Simulation summary

When a neutral Si vacancy (site 4 of 4) in Si (C2/m) (48-atom cell) is calculated with HSE (remark: doubtful: the step to a band edge, which was taken from another method's bands, may not hold here), the calculated maximum bandgap in the neighbourhood of the Fermi energy is 0.340 eV and the calculated gap between the highest occupied and lowest unoccupied levels is 0.000 eV. Experiment gives undoped Si (diamond cubic, Fd-3m) a band gap of 1.1 eV.

We ran GGA-PBE on Mn2NiAu (P4/mmm) and found that its mean atomic volume is 14 Å³ per atom.

We ran r²SCAN on Na3AgC2O6 (P-6m2) and found that its mean atomic volume is 12 Å³ per atom.

We ran PBE0 on MoO3 (P6/mmm) and found that its calculated band gap is 1.6 eV. When MoO3 (Pnma) is measured, the band gap is 2.9 eV.

We ran PET-OMat-S (machine-learned potential) on FeCo2Zn(110) (P4/mmm) (slab thickness = 6.1 Å) and found that its surface energy σ is 2.0 J/m^2.

We ran LAK on Mg2AsI(11-20) (R3m) (slab thickness = 6.6 Å) (remark: doubtful: the cell's symmetry or starting geometry may have kept it from a lower structure) and found that its calculated band gap is 1.8 eV.

When a slab cut parallel to the (100) plane of NbMo (~8 Å thick, outermost Mo replaced by W) is calculated with WC (remark: doubtful), the mean density of states in a window of roughly ±0.2 eV centred on EF is 1.119 states/eV per atom.

We ran GGA-PBEsol on RhCo (R-3m) and found that its total magnetic moment per atom is 1.0 Bohr magnetons per atom.

We ran GGA-PBE on neutral In on the Al site in ScInAlN3 (P3m1) (pure-element reservoirs, 24-atom supercell) (remark: doubtful: it includes the strain energy of another functional's geometry) and found that its E_form is 4.0 eV.

We ran DFT-LDA on a neutral N vacancy (next to 1 Si and 2 Ti) in TiSiN2O (P1) (30-atom supercell) and found that its average outward breathing displacement of the defect's nearest neighbours is -0.128 Å and its largest host-atom relaxation distance is 0.244 Å.

We ran GGA-PBEsol on a neutral C vacancy in Ge2Si5C (Pmm2) (32-atom supercell) and found that its average outward breathing displacement of the defect's nearest neighbours is -0.072 Å and its largest host-atom relaxation distance is 0.224 Å.

We ran GGA-PBEsol on the (11-20) surface of In2GaP3 (P3m1) (4.1 Å film) and found that its CBM depth below vacuum is 3.7 eV.

When neutral Hf on the Ge site in Hf2Ge (I4/mcm) (-2% biaxial strain in the (001) plane, 24-atom supercell) is calculated with GGA-PBE, the average outward breathing displacement of the defect's nearest neighbours is 0.053 Å and the largest host-atom relaxation distance is 0.071 Å.

When neutral N on the Ga site in ordered Sc0.5Ga0.5N (Pmmn) (pure-element reservoirs, 32-atom supercell) is calculated with MACE-MPA-0 (machine-learned potential), the E_form is 4.7 eV.

We ran MACE-MPA-0 (machine-learned potential) on Ge substituting for In (next to 4 P) in In2Al3P4As (R3m) (1 in 8) and found that its ΔE_sub is 0.9 eV.

We ran MACE-MPA-0 (machine-learned potential) on a neutral Zn vacancy (site 2 of 4) in CdZn4SSe4 (Cm) (30-atom cell, from the pure elements) and found that its E_form is 2.8 eV.